DFT results

At the DFT-PBEsol level, a neutral Al vacancy (next to 1 As and 3 Sb) in Al2AsSb in R3m (28-atom cell) (remark: doubtful) shows a total magnetization of the cell of 0.111 μ_B and a largest atomic spin magnetic moment of 0.008 μ_B.
At the DFT-PBE level, MgO in P42/mnm shows an E_f of -2.60 eV atom⁻¹. Measurements on MgO (Fm-3m) find a formation enthalpy of -601.7 kJ/mol (298 K, Kubaschewski thermochemical tables).